Formula & Space group & Theory & Remark & Result & observed \\
\hline
Ba3Ga2Se6 & C2/c & HSE06 & - & calculated least direct gap 2.93 eV; calculated band gap with spin-orbit coupling 2.88 eV & - \\
Ag1 F6 In1 Pd1 & P4$_{2}$nm & HSE06 & - & calculated least direct gap 2.95 eV & - \\
Ca3DyBi3 & Cc & HSE06 & 4f levels left out & calculated least direct gap 1.09 eV & - \\
Y$_{2}$SiO$_{5}$ (yttrium monosilicate) & Pnma & HSE06 & - & calculated least direct gap 6.36 eV; calculated band gap with spin-orbit coupling 6.07 eV & Y2SiO5 (C2/c): optical gap 6.69 eV (8 K) \\
Cs2PdCl4 & P4/mmm & GW (G0W0 from r²SCAN) & - & calculated least direct gap 4.62 eV; quasiparticle weight at valence top 0.77; quasiparticle weight at conduction bottom 0.79; calculated band gap with spin-orbit coupling 4.51 eV; calculated least direct gap with spin-orbit coupling 4.51 eV & - \\
Cs1 Gd1 Po2 & R$\bar{3}$m & HSE06 & - & calculated least direct gap 1.78 eV; calculated band gap with spin-orbit coupling 0.96 eV & - \\
Ba1 Na2 Si4 & Ima2 & HSE06 & - & calculated least direct gap 1.70 eV; calculated band gap with spin-orbit coupling 1.56 eV & - \\
C18H16FNO2S2 & P-1 & HSE06 & - & calculated least direct gap 4.19 eV; calculated band gap with spin-orbit coupling 4.16 eV & - \\
B2 K3 O6 Y1 & P$\bar{3}$m1 & HSE06 & - & calculated least direct gap 4.60 eV; calculated band gap with spin-orbit coupling 4.60 eV & - \\
B1 F3 O1 Pb1 & P2$_{1}$/c & HSE06 & - & calculated least direct gap 6.67 eV; calculated band gap with spin-orbit coupling 5.86 eV; calculated least direct gap with spin-orbit coupling 6.10 eV & - \\
F6 K3 Mn1 & P2$_{1}$/c & HSE06 & - & calculated least direct gap 3.61 eV & - \\
H4 K1 Mg1 Rb1 & Cmcm & HSE06 & - & calculated least direct gap 4.71 eV; calculated band gap with spin-orbit coupling 4.38 eV & - \\